Calculated properties

compound	space group	case	lab value	method	remark	result
α-CdP2	-	Cu(P) defect (site 1 of 2), 1 in 16	undoped CdP2 (P43212): band gap 2.02 eV (single crystal, 293 K)	evGW0@r2SCAN	-	theoretical widest gap near the Fermi level 1.535 eV; theoretical gap between filled and empty levels 1.535 eV
orthorhombic Hg2ZnO3(100) surface	#36	10.5 Å film	-	GGA-PBEsol	-	electron affinity 4.8 eV
palmierite-type Ba3V2O8	-	Rb(Ba) defect (6-fold site), 1 in 6	-	OFR2	-	net spin moment of the cell 1 μB; largest spin moment on one atom 0.247 μB
hexagonal Y3NiCu2Al3	#189	-	-	DFT-LDA	doubtful: it includes the strain energy of another functional's geometry	formation energy -0.5 eV/atom
monoclinic RbCuTe3	#15	-	-	r2SCAN+SOC	-	theoretical band gap 0.0 eV
tetragonal Zr2PdH2(100) surface	#139	6.3 Å film	-	HSE	-	density of states within about 0.2 eV of the Fermi level 0.489 states/eV per atom
trigonal ordered Sn0.25Si0.75	#156	neutral V(Sn) defect (site 2 of 3), 36-atom cell	-	SOGGA11	-	density of states within about 0.4 eV of the Fermi level 0.209 states/eV per atom
orthorhombic SrO2	#63	-	SrO2 (tetragonal, I4/mmm): formation enthalpy -637 kJ/mol	GGA-PBEsol	-	formation energy -1.9 eV/atom
orthorhombic CrIrCo2(001) surface	#63	6.0 Å film	-	r²SCAN	doubtful: it includes the strain energy of another functional's geometry	surface energy 2.8 J/m2
orthorhombic Ba2Pb	#62	-	a = 8.651, b = 5.691, c = 10.618 Å (diffraction, on the paper's own axes)	r²SCAN	-	lattice constant a 8.857 Å; lattice constant b 5.743 Å; lattice constant c 10.70 Å; density 5.882 g/cm³; mean distance to the nearest neighbour 3.549 Å; shortest distance between two atoms 3.513 Å
Rh2Pd3	-	thin film exposing the (0001) face, about 11 Å thick ({111} on the underlying cubic axes), with Ru for the outermost Rh	-	PBEsol+SOC	-	density of states within about 0.2 eV of the Fermi level 1.498 states/eV per atom
PuP	Fm-3m	-	a = 5.659 Å (NaCl type)	GGA-PBEsol	-	lattice constant a 5.573 Å